DFT results

HISS+SOC run on YScC (P2/m), uniaxial strain ε = +0.8% along [010] finished: calculated band gap = 0.00 eV
LDA (VWN) run on Hf₆Nb₂CrIn₃ (Cmmm) (remark: doubtful: it includes the strain energy of another functional's geometry) finished: energy of mixing from Hf2CrIn and Hf2NbIn in the P4/mmm structure = 16.16 meV/atom
PET-MAD-S 1.6+D3(BJ) (machine-learned potential) run on Rb₂NaAgTiSe₄ (C222) finished: shear modulus (Hill average) = 10.38 GPa, Young's modulus (Hill average) = 26.56 GPa, highest zone-centre vibration of the computed cell = 326.4 cm⁻¹, Poisson's ratio (Hill average) = 0.280, longitudinal speed of sound in a polycrystal = 2.892 km/s, transverse speed of sound in a polycrystal = 1.599 km/s
HSE06+D3(BJ) run on BiSb₃P₄O₄ (P1) finished: calculated smallest direct gap = 1.532 eV
DFT-HSE06 run on NbNi₆Ga (P4/mmm) (remark: doubtful: it includes the strain energy of another functional's geometry) finished: formation energy = -0.28 eV/atom
DFT-r2SCAN run on LuCo₂BGe (I4mm) finished: density of states within about 0.2 eV of the Fermi level = 0.392 states/eV per atom, Drude plasma energy (mean over directions) = 4.814 eV, Drude plasma energy (in the basal plane) = 3.962 eV, Drude plasma energy (along c) = 6.176 eV, resistivity times mean free path, ρλ (mean over directions) = 11.72 10⁻¹⁶ Ω m², resistivity times mean free path, ρλ (in the basal plane) = 17.10 10⁻¹⁶ Ω m²
DFT-PBEsol run on Ag2YInI6 (R3) finished: volume = 35.6 Å³/atom
rMS-RPBEl run on CaScSb (P4/nmm) (remark: doubtful: it includes the strain energy of another functional's geometry) finished: formation energy = -0.80 eV/atom
sX-LDA run on hexagonal delafossite ScCuO₂, shear strain of +1.12% between the [0001] and [11-20] directions finished: calculated smallest direct gap = 4.270 eV [expt.: unstrained ScCuO2 (3-layer polytype, R-3m): optical gap 3.88 eV (powder, UV-vis absorption spectra)]
MACE-MPA-0 (machine-learned potential) run on NaZr₂PTe₂ (R-3m) finished: elastic constant C44 = 26.74 GPa, Poisson's ratio (Hill average) = 0.270, longitudinal speed of sound in a polycrystal = 4.086 km/s, transverse speed of sound in a polycrystal = 2.294 km/s, elastic Debye temperature = 262.6 K
PET-OMAD-S (machine-learned potential) run on IrPt₂Al₂ (P-3m1), at a pressure of 20 GPa (remark: without LO-TO splitting) finished: highest zone-center phonon = 424 cm-1
CHGNet 0.3.0 (machine-learned potential) run on WIrO₄ (Cmmm) (remark: doubtful: it relaxed to a cell whose proportions differ from the given one's by over 8%) finished: volume = 11.6 Å³/atom
DFT-r2SCAN run on Sr₂HfS₄ (Pbam), uniaxial strain ε = +1% along [010] finished: volume = 25.1 Å³/atom
DFT-r2SCAN run on Ga₃Sb₃Te₄Se₂ (P-1) finished: volume = 28.0 Å³/atom
evGW0@r2SCAN run on B₂CTe (I-42d) finished: calculated smallest direct gap = 0.984 eV
OFR2 run on TiMo₃S₄Te₄ (P3m1), uniaxial ε_[11-20] = +1%, ε⊥ = 0 finished: density of states within about 0.4 eV of the Fermi level = 0.344 states/eV per atom
DFT-PBEsol run on Zn₄RhNi (I4/mmm) finished: formation energy = -0.21 eV/atom
DFT-HSE06 run on FrCs₄HBr₄ (I4/m), uniaxial ε_[100] = +3%, ε⊥ = 0 finished: calculated band gap = 3.68 eV
DFT-r2SCAN run on Ba₂AuN (R3m) finished: volume = 28.1 Å³/atom
SevenNet-0 (machine-learned potential) run on SrPdPt₂O₆ (Cmmm) finished: bulk modulus = 167 GPa
B3LYP run on ordered CaSn₀.₅Ge₀.₅Se₂ (P2/m) finished: calculated band gap = 2.04 eV
r2SCAN+SOC run on W2HfSi2C5 (P3m1) finished: density of states within about 0.2 eV of the Fermi level = 0.465 states/eV per atom
rVV10 run on MgS2O6 (R3) (remark: doubtful) finished: hole mass (harmonic mean over directions) = 2.743 m_e
rMS-RPBEl run on BaCdS₂ (R-3m) finished: calculated band gap = 2.72 eV